First-principles data

* 2H-WTe2 in P63/mmc, No. 194: r2SCAN+D4 total magnetic moment per atom 0.00 Bohr magnetons per atom
* Sc3Te(131) in Cmcm, No. 63: r²SCAN WF 3.34 eV
* Ge3TeSe2(11-20) in P3m1, No. 156: band alignment in G0W0 (on r2SCAN's bands) (remark: a learned potential puts a cut that couldn't be used 0.06 J/m² lower) IP (G0W0) 5.17 eV, E_vac − E_CBM (G0W0, most stable face) 4.41 eV
* Al8In7Zn8SbO32 in C2/m, No. 12: r2SCANh total magnetic moment per atom 0.00 Bohr magnetons per atom
* VSr2O4 in P-1, No. 2: r2SCAN+U V/N 13.2 A^3/atom [experiment: VSr2O4 (I4/mmm): volume 13.22 Å³/atom (diffraction)]
* Al35PtN36 in P3m1, No. 156: r²SCAN total magnetic moment per atom 0.00 Bohr magnetons per atom
* Ca2RhIrO6 in C2/m: r²SCAN theoretical density 6.98 g/cm³, cohesive energy E_c 5.30 eV/atom
* InSiTe3 in P-31m, neutral In vacancy: r2SCAN+rVV10 vacancy-induced Δμ_tot 0.00 Bohr magnetons
* AlGaAsP in R3m, No. 160: QSGW with the vertex vertex-corrected QSGW band gap 2.39 eV, E_g^dir (QSGW + vertex) 2.39 eV
* TlZn4Tb5 in P4/mmm, No. 123: r²SCAN (remark: 4f moments left out; the magnetic order is undecided) maximum magnetic moment on an individual atom 0.09 Bohr magnetons, net magnetization 0.01 T, absolute DOS spin polarization at E_F 5 %, energy by which FM order is favored over the best competing order 4 meV per magnetic atom
* HfYN2(001) in I41/amd, No. 141, slab: large: r²SCAN r²SCAN adsorption energy of H -0.57 eV
* Ca5CdO6 in C2/m: r²SCAN V/N 13.6 A^3/atom
* Ni8Fe3 in C2/m, No. 12: r²SCAN rms Fermi velocity 4.09 10⁵ m/s, unscreened plasma frequency along a 5.86 eV, plasma frequency ω_p along b 5.68 eV, ω_p,c 5.73 eV
* Cu4La3 in Immm, No. 71: r2SCAN, from the Fermi surface ⟨ħω_p⟩ 3.22 eV
* NiSn(BO3)2 in P2/c: r2SCAN+U computed direct band gap 3.43 eV
* MgSiO3 post-perovskite: HSE06 computed direct band gap 7.06 eV [experiment: MgSiO3 (enstatite, Pbca): band gap 8.8 eV (300 K, normal-incidence specular reflectance)]
* Ba3Au2 in R-3: PBEsol E_f -0.58 eV/atom
* VZr15Si16 in Cm, No. 8: PBEsol V/N 17.0 A^3/atom
* MgPbO3(11-20) in R3c, No. 161: r²SCAN ionisation energy 7.22 eV
* V3Ta2Si3 in Ibam, No. 72: r²SCAN computed VBM–CBM gap 0.00 eV
* O3-ScNaO2(10-14): r²SCAN ionisation energy 5.00 eV
* Al8C32AsN15H32Br24 in P1, No. 1: r2SCAN+D4 V/N 15.8 A^3/atom
* RbGaTe2 in I4/mcm: HSE06 V/N 35.2 A^3/atom
* Mn15Li6O32 in P-1, No. 2: r2SCAN+U bulk modulus B_0 118 GPa